LaCrCl₂F₄ [I4/mmm, tetragonal], -1% biaxial strain in the (001) plane / SOGGA11 / total magnetic moment per atom: 0.38 μB per atom
B₅P₂As₂Sb [R3m, rhombohedral] / r²SCAN / electron effective mass: 0.30 m_0
O [P4₂/mnm, tetragonal] / sX-LDA / optical extinction coefficient at a wavelength of 589 nm: 0.000 / optical extinction coefficient at a wavelength of 193 nm: 0.000
Mg₃PtAg₂ [P4/mmm, tetragonal] / DFT-LDA (remark: doubtful: it includes the strain energy of another functional's geometry) / E_f: -0.45 eV/atom
Li2I3BrF2 [I4mm] / r2SCAN+D3(BJ) (remark: doubtful: it includes the strain energy of another functional's geometry) / E_f: -1.20 eV/atom
M'-type ErTaO₄ / SOGGA / total magnetic moment per atom: 0.50 μB per atom
In₂Al₃BN₆ [R3, rhombohedral] / PBEsol+D3(BJ) / calculated direct gap E_g,dir: 1.517 eV
Nb₃VSe₁₀ [Pm, monoclinic], +2% biaxial strain in the (001) plane / BEEF-vdW / volume: 28.8 Å^3/atom
HfNiSi₃ [P2/m, monoclinic] / r²SCAN / minimum first-shell coordination distance d_min of Ni: 2.146 Å / longest Ni bond length in the first coordination shell: 2.237 Å
Ca₂Ir₃As₄ [P4mm, tetragonal], +1.5% uniaxial strain along [001], other dimensions held / r²SCAN (remark: doubtful) / average DOS within approximately ±0.2 eV of the Fermi level: 0.370 states/eV per atom
Ag₁₅P₄S₁₆Cl₃ [I4̄3d, cubic], +1.5% biaxial strain in the (110) plane / AK13 / calculated direct gap E_g,dir: 2.635 eV
Y₂TaNbN₄O₂ [Pm, monoclinic] / B3LYP / calculated direct gap E_g,dir: 3.933 eV
CsTaAs2O8 [C2/m] / HSE / calculated direct gap E_g,dir: 5.065 eV
In₅Ga₃P₄As₄ [Cm, monoclinic], +1% biaxial strain in the (010) plane / GGA-PBEsol / total energy per atom referenced to zero strain: 1.955 meV/atom / average in-plane stress (σ_xx + σ_yy)/2 (tensile > 0): 1.315 GPa
K₂MgZrSe₃S [C2/m, monoclinic], C2/m order with 50% unlike pairs / SCAN+rVV10 (remark: doubtful: it includes the strain energy of another functional's geometry) / energy difference ΔE with respect to the Pm ordered configuration: 12.40 meV/atom
Cd₂Zn₃STe₄ [R3m, rhombohedral] / MACE-MPA-0 (machine-learned potential) / E_f: -0.48 eV/atom
Zr₄Pt₄SnGeSi₂ [Pm, monoclinic], +2.4% uniaxial strain along [001] / r²SCAN / volume: 20.0 Å^3/atom
Hf₂TiSe₆ [R3̄, rhombohedral], on the lattice of Hf2ZrSe6 / HSE06+D3 / ⟨d_NN⟩: 2.603 Å / mean distance d_avg of the 6 nearest atoms from the Ti site: 2.584 Å
C₃₄H₂₀F₄O₂ [P1̄, triclinic], at 4.5 GPa / r2SCAN+D3(BJ) / calculated direct gap E_g,dir: 1.037 eV
Os₃Ge [Pm3̄m, cubic] / DFT-LDA / total magnetic moment per atom: 0.00 μB per atom
Sb₂S₃ [R3̄c, rhombohedral] / DFT-LDA / hole effective mass (harmonic mean over directions): 0.910 m_0
MgCdZn₂O₄ [Pm, monoclinic], -1% biaxial strain in the (010) plane / MACE-MPA-0 (machine-learned potential) / total energy per atom referenced to zero strain: 1.265 meV/atom / average in-plane stress (σ_xx + σ_yy)/2 (tensile > 0): -1.493 GPa
LiMnAu₄Zn₂ [P4/mmm, tetragonal] / PET-OMat-S (machine-learned potential) (remark: not the ground state) / volume: 16.0 Å^3/atom
KFeF₆ [R3̄, rhombohedral], on the lattice of KOsF6 / DD-r2SCANH / calculated energy gap: 5.15 eV
IrSb [F4̄3m, cubic] / PET-MAD-S 1.6 (machine-learned potential) / E_f: 0.20 eV/atom
Rh2Co3 [I4/mmm] / DFT-LDA / average DOS within approximately ±0.2 eV of the Fermi level: 1.404 states/eV per atom / spin polarization near E_F: -16.25 % / largest local magnetic moment (spin contribution): 1.577 μB
CrPd₉Au₂ [P4/mmm, tetragonal] / mBEEF / calculated energy gap: 0.00 eV
Ni₂Mo₃O₈ [P6₃mc, hexagonal] / SOGGA (remark: doubtful: a label or description may not fit the structure that was computed) / average DOS within approximately ±0.4 eV of the Fermi level: 0.408 states/eV per atom / spin polarization near E_F: -40.65 % / largest local magnetic moment (spin contribution): 1.475 μB [experiment: ordered moment 1.47 μB (hexagonal, polar honeycomb M2Mo3O8 type, single crystal, for Ni, 2 K, single-crystal neutron diffraction)]
MoRh6Ga [P4/mmm] / DFT-LDA (remark: doubtful: it includes the strain energy of another functional's geometry) / E_f: -0.32 eV/atom
Ca₄Co₃Ir₃Pb₂ [R3̄m, rhombohedral], +3% biaxial strain in the (0001) plane / PBEsol+SOC / average DOS within approximately ±0.4 eV of the Fermi level: 1.050 states/eV per atom / largest local magnetic moment (spin contribution): 1.491 μB / maximum absolute local orbital moment: 0.189 μB
Ga2PAs [P-3m1] / r²SCAN / calculated energy gap: 0.00 eV [experiment: GaP0.5As0.5 (alloy, F-43m): band gap 2.05 eV]
In₂Fe₂SbTe₃ [Imm2, orthorhombic] / HSE / average DOS within approximately ±0.2 eV of the Fermi level: 0.225 states/eV per atom / spin polarization near E_F: 19.52 % / largest local magnetic moment (spin contribution): 3.450 μB